Computed values

rhombohedral bismuth(III) oxide (Bi2O3) (R-3c) by GGA-PBE -> volume 16.9 Å³ per atom [observed: Bi2O3 (P-421c): volume = 16.91 Å³/atom (diffraction)]